Simulation summary

| Crystal | Symmetry | System | Functional | Result | expt. |
|---|---|---|---|---|---|
| FeAl2B6 | C2/m, No. 12 | - | PBEsol | a-axis lattice constant 8.113 Å; b-axis length 2.966 Å; cell length c 6.103 Å | - |
| Te2GeO6 | P21/c, No. 14 | - | PBEsol | a-axis lattice constant 5.246 Å; b-axis length 6.888 Å; cell length c 8.932 Å; crystal density 5.288 g/cm^3; ⟨d_NN⟩ 1.895 Å; conventional unit-cell parameter β 124.4 ° | - |
| CuAu2 | C2/c, No. 15 | - | PBEsol | a-axis lattice constant 4.912 Å; b-axis length 8.295 Å; cell length c 4.909 Å; crystal density 16.30 g/cm^3; ⟨d_NN⟩ 2.714 Å; conventional unit-cell parameter β 111.2 ° | - |
| BiTaO4 | I41/amd | - | PBEsol | a-axis lattice constant 7.449 Å; cell length c 6.758 Å; crystal density 8.040 g/cm^3; ⟨d_NN⟩ 1.938 Å; minimum nearest-neighbour distance 1.853 Å | BiTaO4 (phase not stated): density 9.149 g/cm³ (from XRD lattice parameters) |
| Hf2SiAs3 | P-4m2, No. 115 | germanium atom occupying an arsenic lattice site (Ge_As) (8-fold site), 1 in 12 | r2SCAN | a-axis lattice constant 3.633 Å; cell length c 8.186 Å; mean dopant-site bond length (CN = 8) 2.686 Å; volume change per atom -0.273 % | - |
| GeSi2 | Pm, No. 6 | gallium atom occupying a silicon lattice site (Ga_Si) (site 6 of 8), 6.25% Ga | PBE | a-axis lattice constant 6.826 Å; b-axis length 3.946 Å; cell length c 9.678 Å; mean dopant-site bond length (CN = 4) 2.441 Å; volume change per atom 0.839 % | - |
| ThBiSe | P4/nmm, No. 129 | - | r2SCAN | a-axis lattice constant 4.388 Å; cell length c 8.839 Å; crystal density 10.15 g/cm^3; ⟨d_NN⟩ 3.034 Å; minimum nearest-neighbour distance 2.999 Å | - |
| KLiMnO2 | C2/m, No. 12 | - | LDA | a-axis lattice constant 10.69 Å; b-axis length 3.346 Å; cell length c 8.149 Å | - |
| CoAlO3 | R-3 | In substituting for Al, 1 in 8 | PBEsol | a-axis lattice constant 4.838 Å; cell length c 12.93 Å; mean dopant-site bond length (CN = 6) 2.112 Å; volume change per atom 2.737 % | - |
| Ga2AlAs3 | P1, No. 1 | zinc atom occupying a gallium lattice site (Zn_Ga) (site 4 of 4), 1 in 8 | PBE | a-axis lattice constant 4.053 Å; b-axis length 7.043 Å; cell length c 10.79 Å; mean dopant-site bond length (CN = 4) 2.468 Å; volume change per atom -0.309 % | - |
| Ga4TeSeS2 | - | two-dimensional crystal | r2SCAN | a-axis lattice constant 3.768 Å; b-axis length 6.504 Å; ⟨d_NN⟩ 2.430 Å; thickness t measured between outermost atomic centres 4.850 Å; average bond length from Ga to its 4 closest atoms 2.451 Å | - |
| Hf2ZrTiN4 | I4/mmm, No. 139 | - | PBEsol | a-axis lattice constant 4.452 Å; cell length c 8.892 Å | - |
| Ga3BP4 | R3m, No. 160 | silicon atom occupying a phosphorus lattice site (Si_P) (site 1 of 4), 6.25% Si | PBE | a-axis lattice constant 3.720 Å; cell length c 37.10 Å; mean dopant-site bond length (CN = 4) 2.269 Å; volume change per atom 0.005 % | - |
| ordered W0.5Mo0.5Se2 | P-6m2, No. 187 | vanadium atom occupying a molybdenum lattice site, under +2.4% of biaxial strain in the (0001) plane, 1 in 4 | PBE+D3(BJ) | a-axis lattice constant 3.358 Å; cell length c 12.51 Å; mean dopant-site bond length (CN = 6) 2.492 Å; volume change per atom -1.050 % | - |
| lanthanum yttriate | P-3m1, No. 164 | fluorine atom occupying an oxygen lattice site (F_O) (next to 4 Y), 4.17% F | PBEsol | a-axis lattice constant 3.786 Å; cell length c 11.83 Å; mean dopant-site bond length (CN = 4) 2.362 Å; volume change per atom 0.413 % | - |
| Ge2TiSiN4O2 | P1, No. 1 | - | PBEsol | a-axis lattice constant 5.150 Å; b-axis length 5.532 Å; cell length c 5.533 Å | - |
| Pd | - | (001) film, about 14 Å thick | PBE | a-axis lattice constant 2.787 Å; ⟨d_NN⟩ 2.775 Å; thickness t measured between outermost atomic centres 11.76 Å | - |
| WSSe | - | two-dimensional crystal | PBEsol | a-axis lattice constant 3.207 Å; thickness t measured between outermost atomic centres 3.244 Å | - |
| WSiC2 | P3m1, No. 156 | vanadium atom occupying a tungsten lattice site (site 2 of 2), 1 in 8 | r2SCAN | a-axis lattice constant 3.101 Å; cell length c 10.99 Å; mean dopant-site bond length (CN = 4) 1.961 Å; volume change per atom -0.634 % | - |
| CdZn3S2Se2 | P3m1, No. 156 | phosphorus atom occupying a sulfur lattice site (P_S) (next to 4 Zn), 1 in 8 | PBE | a-axis lattice constant 4.002 Å; cell length c 13.44 Å; mean dopant-site bond length (CN = 4) 2.337 Å; volume change per atom -0.041 % | - |
| HfGeSiN4 | I212121, No. 24 | - | PBEsol | a-axis lattice constant 6.002 Å; b-axis length 7.003 Å; cell length c 7.377 Å; crystal density 7.180 g/cm^3; ⟨d_NN⟩ 1.816 Å; average bond length from Ge to its 4 closest atoms 1.874 Å | - |
| Pb3Se2Te | C2/m, No. 12 | arsenic atom occupying a selenium lattice site (As_Se) (site 2 of 2), 25% As | LDA | a-axis lattice constant 18.90 Å; b-axis length 4.311 Å; cell length c 8.638 Å; mean dopant-site bond length (CN = 6) 2.945 Å; volume change per atom -1.948 % | - |
| In4AlP3As2 | R3m, No. 160 | zinc atom occupying an indium lattice site (Zn_In) (site 4 of 4), 6.25% Zn | PBEsol | a-axis lattice constant 4.121 Å; cell length c 50.94 Å; mean dopant-site bond length (CN = 4) 2.421 Å; volume change per atom -1.493 % | - |
| ordered In0.5Al0.5As | R3m, No. 160 | gallium atom occupying an aluminum lattice site (Ga_Al) (site 2 of 2), 1 in 8 | PBEsol | a-axis lattice constant 4.160 Å; cell length c 40.80 Å; mean dopant-site bond length (CN = 4) 2.504 Å; volume change per atom -0.052 % | - |
| ordered Ga0.375Al0.625P | P3m1, No. 156 | oxygen atom occupying a phosphorus lattice site (O_P) (next to 2 Al and 2 Ga), 1 in 16 | PBEsol | a-axis lattice constant 7.684 Å; cell length c 6.266 Å; mean dopant-site bond length (CN = 4) 2.260 Å; volume change per atom -1.663 % | - |
| TaMoSe4 | P-6m2 | As substituting for Se (next to 3 Ta), 1 in 16 | PBE+D3(BJ) | a-axis lattice constant 3.364 Å; cell length c 12.27 Å; mean dopant-site bond length (CN = 3) 2.577 Å; volume change per atom -1.421 % | - |
| LaScSi2O7 | C2, No. 5 | - | r2SCAN | a-axis lattice constant 6.942 Å; b-axis length 8.808 Å; cell length c 4.676 Å; conventional unit-cell parameter β 100.3 ° | - |
| CaAl2Si2 | P-3m1, No. 164 | - | PBEsol | a-axis lattice constant 4.133 Å; cell length c 6.999 Å | a = 4.13, c = 7.145 Å (single crystal, single-crystal X-ray diffraction) |
| Al4PAs3 | Amm2 | C substituting for As (site 2 of 2), 5.56% C | PBEsol | a-axis lattice constant 3.939 Å; b-axis length 7.857 Å; cell length c 11.17 Å; mean dopant-site bond length (CN = 4) 1.992 Å; volume change per atom -2.747 % | - |
| rock-salt NaCl | Fm-3m | - | PBEsol | a-axis lattice constant 5.611 Å; crystal density 2.198 g/cm^3; ⟨d_NN⟩ 2.805 Å; average bond length from Cl to its 6 closest atoms 2.805 Å | a = 5.639 Å (sodium chloride structure, 298 K), density 2.18 g/cm³ (rock salt, 298 K) |
| HfSn3S7Se | Pm, No. 6 | aluminum atom occupying a tin lattice site (Al_Sn) (site 3 of 3), 1 in 6 | PBE+D3(BJ) | a-axis lattice constant 6.351 Å; b-axis length 3.605 Å; cell length c 11.57 Å; mean dopant-site bond length (CN = 6) 2.482 Å; volume change per atom -3.159 % | - |
| ordered Ge0.25Si0.75O2 | P-4, No. 81 | boron atom occupying a silicon lattice site (B_Si) (site 2 of 2), 1 in 6 | PBE | a-axis lattice constant 4.898 Å; cell length c 7.441 Å; mean dopant-site bond length (CN = 4) 1.471 Å; volume change per atom -5.260 % | - |